DFT results

We ran PET-OMAD-S (machine-learned potential) on the (11-20) surface plane of ordered Sn0.25Si0.25Ge0.5 (P3m1, #156) (4.1 Å film, hydrogen-capped) and found that its E_surf with the bulk solid and H2 molecules as reference states is 0.258 J/m².

We ran HSE on a two-dimensional (2D) nanosheet of GeAsSe (Pnna, #52) (2 layers) and found that its calculated direct gap E_g,dir is 2.555 eV.

We ran PET-OMat-S (machine-learned potential) on a neutral missing germanium atom (site 1 of 5) in ordered Si0.5Ge2.5N4 (Pm, #6) (28-atom cell, from the pure elements) and found that its ΔE_f is 8.87 eV.

We ran GGA-PBE on the (11-20) surface plane of ordered InP0.2As0.4Sb0.4 (R3m, #160) (6.7 Å film) and found that its E_surf is 0.41 J/m².

When bulk ZrO2 (monoclinic, P21/c) is measured, the smallest direct gap is 5.3 eV (electron energy loss spectroscopy). When the (010) surface plane of m-zirconium oxide (10.4 Å film) is calculated with r²SCAN, the calculated direct gap E_g,dir is 2.480 eV.

When a neutral missing lanthanum atom in ZnPtLa2Ge2 (P-6m2, #187) (24-atom cell) is calculated with GGA-PBEsol, the average displacement of first-nearest-neighbor atoms away from the defect site is -0.003 angstrom and the largest host-atom relaxation distance is 0.123 angstrom.

In experiments on bulk ZnSb (Pbca), the band gap is 0.56 eV. We ran LAK on the (100) surface plane of orthorhombic zinc monoantimonide (Pbca, #61) (9.4 Å film) and found that its calculated VBM–CBM gap is 1.12 eV.

We ran GGA-PBEsol on neutral indium on the aluminum site (next to 4 As) in ordered Al0.75In0.25P0.25As0.75 (Pm, #6) (32-atom cell, from the pure elements) and found that its ΔE_f is 0.68 eV.

In experiments on AlPdY (P-62m), a = 7.22, c = 3.943 Å (300 K, X-ray powder diffraction). We ran GGA-PBE on hexagonal AlPdY and found that its lattice parameter a is 7.173 angstrom, its lattice parameter c is 4.065 angstrom, its mass density is 6.113 g/cm^3, its average distance from each atom to its closest neighbor is 2.788 angstrom and its smallest interatomic separation is 2.651 angstrom.

We ran HSE on the (11-20) surface plane of ordered Hg0.5Zn0.5Se (R3m, #160) (4.1 Å film) and found that its EA is 3.66 eV.

When the (110) surface plane of chalcopyrite silver gallium diselenide (4.2 Å film) is calculated with HSE, the EA is 3.44 eV.

When TiHf2S3Se3 (Cm, #8) is calculated with rev-vdW-DF2 (remark: doubtful: the gap is so narrow that the bands may be crossed or inverted), the calculated direct gap E_g,dir is 0.228 eV.

When Mn2Rb3Cl7 (I4/mmm, #139) is calculated with r²SCAN, the calculated max. energy gap near E_F is 2.455 eV and the calculated energy gap between occupied and unoccupied states is 2.455 eV.

When VNb2Ta3N6 (P3, #143) is calculated with RPBE, the volume per atom is 11.5 Å³/atom.

We ran GGA-PBE on the (10-10) surface plane of VWN2 (P-3m1, #164) (4.9 Å film) and found that its work function Φ is 4.63 eV.

We ran GGA-PBE on SnPb3Ca2Sb2 (P-4m2, #115) and found that its density of states N(E) averaged over approximately E_F ± 0.4 eV is 0.542 states/eV per atom.

When the (11-20) surface plane of ordered Sn0.25Si0.75 (R3m, #160) (12.2 Å film, hydrogen-capped) is calculated with GGA-PBE, the EA is 3.63 eV.

We ran MEAM (force field) on the (110) surface of MnCo3 (Pmmm) (8.1 Å film) and found that its E_surf is 1.74 J/m².

Experimentally, bulk SnS1.25Se0.75 (alloy, P-3m1) has an optical gap of 1.71 eV (300 K, piezoreflectance). We ran HSE06@PBE on a two-dimensional (2D) nanosheet of ordered SnS1.25Se0.75 (Pm, #6) (1 layer) and found that its calculated direct gap E_g,dir is 1.779 eV.

We ran MACE-MPA-0 (machine-learned potential) on the (11-20) surface plane of Sn2CuLi (P-3m1, #164) (4.2 Å film) and found that its E_surf is 0.60 J/m².

We ran DFT-LDA on a sheet of BiInSe3 (R3m) (1 layer) and found that its average electron effective mass is 0.14 m_0.

We ran HSE on the (11-20) surface plane of PdCs2C2 (P-3m1, #164) (5.8 Å film) and found that its ionization potential (IP) is 2.02 eV.

We ran r2SCAN+D3(BJ) on Pt2Sn2SbS7 (Cm, #8) (close pair) (remark: doubtful) and found that its pair interaction energy (negative = attractive) is 0.669 eV.

We ran GGA-PBEsol on the (100) surface plane of CoFeAs2 (Pmn2_1, #31) (10.2 Å film) (remark: doubtful) and found that its average distance from each atom to its closest neighbor is 2.270 angstrom, its film thickness t from the outermost nuclear positions is 8.640 angstrom and its smallest interatomic separation is 2.228 angstrom.